First-principles data

Hg4ZnSe2Te3 (R3m), -1% biaxial strain in the (11-20) plane | r2SCAN | energy relative to the unstrained structure: 1.300 meV/atom | average in-plane stress (tensile positive): -0.682 GPa
RuSn2 (I4/mcm, No. 140) | r2SCAN | volume: 20 Å^3/atom [experimental value: volume = 19.37 Å³/atom (diffraction)]
CaGeSr (F-43m, No. 216) | GW (G0W0 from r²SCAN) | calculated lowest direct band-gap energy E_dir: 1.156 eV
15R-ZnS (R3m) | HSE06 | calculated band gap Eg: 3.4 eV [experimental value: ZnS (phase not stated): band gap = 3.54 eV (300 K, direct)]
InIrMgZr (F-43m, No. 216), under uniaxial strain of -1.5% in the [110] direction | HSE06 | calculated lowest direct band-gap energy E_dir: 1.830 eV
KMg2Cd2Bi3 (R-3m) | PET-OMat-S (machine-learned potential) | incompressibility: 23 GPa
Cl4OOsTl (C2/m, No. 12) | rVV10 | DOS near EF (about ±0.2 eV): 0.536 states/eV per atom | Hill-averaged shear modulus GH: 22.53 GPa | E_Hill: 56.43 GPa | Poisson's ratio (Voigt–Reuss–Hill average): 0.252
Al2Ge2O7 (C2/m, No. 12) | PBEsol | Debye characteristic temperature from elastic data: 624.3 K
magnesium cyanamide (R-3m, No. 166), under uniaxial strain of -0.5% in the [0001] direction | LDA | energy relative to the unstrained structure: 0.334 meV/atom | uniaxial stress σ (positive in tension): -1.829 GPa
CdHgMgSe3 (Cm, No. 8) | r2SCAN | formation energy per atom: -0.8 eV/atom
MgNi2Ti (Fm-3m, No. 225) | PBEsol | DOS near EF (about ±0.2 eV): 0.808 states/eV per atom | average electron speed at the Fermi level: 3.825 10⁵ m/s | Hill-averaged shear modulus GH: 53.65 GPa | E_Hill: 142.8 GPa | elastic constant C11: 187.5 GPa | elastic constant C12: 117.1 GPa
F (R-3m), at 4 GPa | rVV10 (remark: doubtful: two programs disagree under rVV10) | volume: 11 Å^3/atom
nickel monoaluminide (Cmcm, No. 63) | PBEsol (remark: without LO-TO splitting) | maximum zone-center phonon frequency (no LO-TO splitting): 409 1/cm
GaIn3La4 (R-3m, No. 166) | HSE06 | volume: 30 Å^3/atom
MoRu (Pmma, No. 51) | r2SCAN (remark: doubtful) | average electron speed at the Fermi level: 3.669 10⁵ m/s
In2N4SnZn (I-4, No. 82) | r²SCAN+rVV10 (remark: doubtful: the gap is so narrow that the bands may be crossed or inverted) | calculated band gap Eg: 0.1 eV